Computed values

At the GGA-PBEsol level, Zr substituting for vanadium in zircon gadolinium vanadate (16.7% Zr doping) shows an a of 7.202 Å, a unit-cell edge length c of 6.401 Å, an average nearest-neighbor distance at the 4-coordinate dopant site of 1.931 Å and a relative change in volume per atom of 2.145 %.

According to r2SCAN meta-GGA, antiperovskite tetracobalt nitride has an a of 3.704 Å. In the lab, it shows a = 3.738 Å.

According to r2SCAN meta-GGA, ScTiNi<sub>6</sub> in P4/mmm, #123 has an a of 3.623 Å, a unit-cell edge length c of 7.246 Å, a ρ<sub>calc</sub> of 7.770 g/cc, an avg. NN distance r<sub>NN</sub> of 2.522 Å and a mean bond length at the Ni site for 12-fold coordination of 2.562 Å.

At the r2SCAN meta-GGA level, Mo substituting for W (site 1 of 2) in W3O8 in P2/c (1 in 12) shows an a of 4.946 Å, a b-axis length of 5.831 Å, a unit-cell edge length c of 10.54 Å, an average nearest-neighbor distance at the 6-coordinate dopant site of 2.059 Å and a relative change in volume per atom of 0.429 %.

According to HSE06 hybrid DFT, Te substituting for I (site 2 of 2) in a sheet of Bi<sub>2</sub>SSeI<sub>2</sub> (1 in every 12 substituted) has an a of 4.235 Å, a b-axis length of 7.426 Å, a vertical distance between the top and bottom atoms of 4.029 Å, an average nearest-neighbor distance at the 3-coordinate dopant site of 3.116 Å and a relative variation of the area per atom of -0.177 %.

At the r2SCAN meta-GGA level, Be substituting for Ge in hexagonal-diamond Ge in P63/mmc (25% Be) shows an a of 3.701 Å, a unit-cell edge length c of 6.804 Å, an average nearest-neighbor distance at the 4-coordinate dopant site of 2.330 Å and a relative change in volume per atom of -11.50 %.

At the HSE06 hybrid DFT level, LiLa<sub>2</sub>AgO<sub>2</sub>Se<sub>2</sub> in P-4m2, #115 shows an a of 4.107 Å, a unit-cell edge length c of 9.252 Å, a ρ<sub>calc</sub> of 6.200 g/cc, an avg. NN distance r<sub>NN</sub> of 2.523 Å and a mean bond length at the Ag site for 8-fold coordination of 2.786 Å.

At the rVV10 level, Co<sub>3</sub>Te<sub>4</sub> in R-3m, #166 shows an a of 3.838 Å and a unit-cell edge length c of 36.13 Å.

According to r2SCAN meta-GGA, Y substituting for Sr (9-fold site) in Ruddlesden–Popper Sr<sub>4</sub>Ti<sub>3</sub>O<sub>10</sub> (25% Y doping) has an a of 3.905 Å, a unit-cell edge length c of 27.79 Å and a relative change in volume per atom of -1.287 %.

At the GGA-PBEsol level, Ni5AuIn2 in I4/mmm shows an a of 5.476 Å, a unit-cell edge length c of 7.144 Å, a ρ<sub>calc</sub> of 11.16 g/cc, an avg. NN distance r<sub>NN</sub> of 2.634 Å and a mean bond length at the In site for 12-fold coordination of 2.669 Å.

According to r2SCAN meta-GGA, Ga substituting for Au in Au in I4/mmm (1 in 36) has an a of 2.918 Å, a unit-cell edge length c of 4.110 Å, an average nearest-neighbor distance at the 12-coordinate dopant site of 2.885 Å and a relative change in volume per atom of -0.237 %.

According to r2SCAN meta-GGA, Sn substituting for Si in Sr<sub>3</sub>SiO in Pnma, #62 (1 in every 8 substituted) has an a of 7.153 Å, a b-axis length of 10.12 Å, a unit-cell edge length c of 7.149 Å, an average nearest-neighbor distance at the 8-coordinate dopant site of 3.472 Å and a relative change in volume per atom of 0.775 %.